DFT results

formula, space group, system, theory, remark, result, observed
pyrite-type CdSe2, Pa-3, "(001) surface, 13.5 Å film", PBE0@PBE, -, calculated minimum direct band gap 2.322 eV, -
trigonal Ge₇C, "P3m1, #156", -, DFT-LDA, -, density of states within about 0.4 eV of the Fermi energy 0.117 states/eV per atom, -
α-trisilicon tetranitride, "P31c, #159", "neutral Si monovacancy (V_{Si}) (site 2 of 2), 28-atom cell, N-rich", DFT (PBEsol), doubtful: it includes the strain energy of another functional's geometry, defect formation enthalpy ΔHf 9.00 eV, -
trigonal InGaAlAs₃(11-20) surface, "P3m1, #156", 8.3 Å film, DFT (PBE), -, mean nearest-neighbour (NN) spacing 2.499 angstrom; height difference between the highest and lowest nuclei in the film 7.177 angstrom; min. internuclear distance 2.453 angstrom, -
monoclinic Hf₃ZrS₅Se₃, "Pm, #6", "neutral S monovacancy (V_{S}) (site 2 of 5), 24-atom cell, from the pure elements", MACE-MPA-0+D3(BJ) (machine-learned potential), -, defect formation enthalpy ΔHf 3.88 eV, -
In2AlAs2Sb, P3m1, "neutral In vacancy (next to 4 As), 24-atom cell, from the pure elements", DFT (PBEsol), doubtful, defect formation enthalpy ΔHf 2.55 eV, -
tetragonal MoGeSi(110) surface, "I4mm, #107", 11.6 Å film, DFT (PBEsol), -, density of states within about 0.2 eV of the Fermi energy 0.558 states/eV per atom, -
tetragonal Zr₂N(100) surface, "P4₂/mnm, #136", 10.7 Å film, DFT (PBEsol), -, density of states within about 0.2 eV of the Fermi energy 0.906 states/eV per atom, -
monoclinic In₆Ga₄P₆Sb₃As, "Pm, #6", -, PET-MAD-S 1.6 (machine-learned potential), -, ΔEf -0.30 eV/atom, -
GaAs (gallium(III) arsenide), -, "(110)-oriented surface, 6.0 Å film", DFT (PBEsol), -, ionisation energy 5.03 eV, "ionisation energy = 5.47 eV ((110) face, 300 K, photoelectric threshold)"
m-hafnium dioxide(001) surface, -, 10.3 Å film, DFT-LDA, doubtful: it includes the strain energy of another functional's geometry, E_surf 1.97 J/m^2, -
defect chalcopyrite CdGa2Te4, I-4, "neutral Ga vacancy (site 2 of 2), 35-atom cell, from the pure elements", r2SCAN meta-GGA, doubtful: it includes the strain energy of another functional's geometry, defect formation enthalpy ΔHf 2.62 eV, -
tetragonal LiCoAs, "P4/nmm, #129", "neutral antisite As on the Li sublattice (As_{Li}), 24-atom cell", DFT (PBEsol), -, average outward movement of the atoms coordinating the defect site 0.039 angstrom; greatest distance moved by any host atom 0.128 angstrom, -
monoclinic ZrO2, P21/c, "(010) surface, 7.8 Å film", DFT-LDA, doubtful: the cell's symmetry or starting geometry may have kept it from a lower structure, calculated VBM–CBM gap 2.13 eV, bulk ZrO2 (P21/c): band gap = 5.5 eV
monoclinic Hg₃ZnSe₂TeS, "Pm, #6", -, PET-MAD-S 1.6 (machine-learned potential), -, cell volume per atom 28.3 Å³/atom, -
rhombohedral CdCrTe₂, "R3m, #160", -, DFT (PBE), -, net magnetic moment μ 1.00 μB/atom, -
monoclinic Ta₂WMoC₄, "C2, #5", "P-on-C substitution (P_{C}) (next to 2 Mo, 3 Ta and 1 W), 1 in 12", PET-OMAD-S (machine-learned potential), -, substitutional energy -0.04 eV, -
zinc-blende AlAs, F-43m, "Zn substituting for Al, 3.7% Zn", DFT (PBE), -, "length of lattice vector a 5.736 angstrom; doped-site bond distance d_avg, averaged over the 4 nearest neighbours 2.477 angstrom; ΔV/V (per-atom volumes) -0.025 %", -
cubic VNiSi, "F-43m, #216", -, PET-OMat-S (machine-learned potential), -, bulk modulus B0 158 GPa, -
monoclinic Ge₃Si₃N₈, "Pm, #6", "neutral N monovacancy (V_{N}) (site 2 of 8), 28-atom cell", DFT (PBE), -, maximum site-projected spin moment 0.133 μ_B, -
beta-AlNi(110) surface, -, 10.2 Å film, r2SCAN meta-GGA, -, density of states within about 0.2 eV of the Fermi energy 0.473 states/eV per atom, -
monoclinic HfZrO₄ (hafnium zirconate), "C2/m, #12", "free-standing 2D crystal, 2 layers", HSE06@PBE, -, ionisation energy 9.05 eV, -
monoclinic CsK₃Ag₂SbBi, "Pm, #6", -, PET-MAD-S 1.6 (machine-learned potential), -, cell volume per atom 37.1 Å³/atom, -
monoclinic Ta₂O₅ (tantalum(V) oxide), "P2/m, #10", -, HSE06@PBE, -, calculated largest energy gap near the Fermi level 3.942 eV; calculated highest occupied to lowest unoccupied eigenvalue gap 3.942 eV, Ta2O5 (phase not stated): band gap = 4.2 eV (300 K)
trigonal In₃NPAs, "P3m1, #156", "neutral P monovacancy (V_{P}), 24-atom cell", LAK, -, density of states within about 0.4 eV of the Fermi energy 0.170 states/eV per atom, -
rhombohedral SnP₃ (tin triphosphide), "R-3m, #166", "neutral Sn monovacancy (V_{Sn}), 32-atom cell", LAK, "doubtful: the average over energy may be far from the value at the Fermi level itself, and can even change the other way", density of states within about 0.4 eV of the Fermi energy 0.176 states/eV per atom, -
monoclinic GeTi₂O₆(001) surface, "C2, #5", 11.9 Å film, PET-MAD-S 1.6 (machine-learned potential), -, E_surf 1.76 J/m^2, -
tetragonal NbBi(110) surface, "I4₁md, #109", 4.1 Å film, DFT (PBE), -, E_surf 0.88 J/m^2, -
orthorhombic Si₂N₂O (disilicon dinitride oxide), "Cmc2₁, #36", "(010)-oriented surface, 11.0 Å film", DFT (PBEsol), -, E_surf 2.18 J/m^2, -
Al3P2As, P3m1, -, DFT (PBEsol), -, cell volume per atom 21.3 Å³/atom, -
Ba2TiPbO6, Fm-3m, "N substituting for O, 16.7% N", DFT (PBEsol), -, "length of lattice vector a 8.311 angstrom; doped-site bond distance d_avg, averaged over the 2 nearest neighbours 2.090 angstrom; ΔV/V (per-atom volumes) 1.974 %", -
cubic MoW₃O₁₂, "Im-3m, #229", -, CHGNet 0.3.0 (machine-learned potential), -, elastic Debye temperature θD 534.4 K, -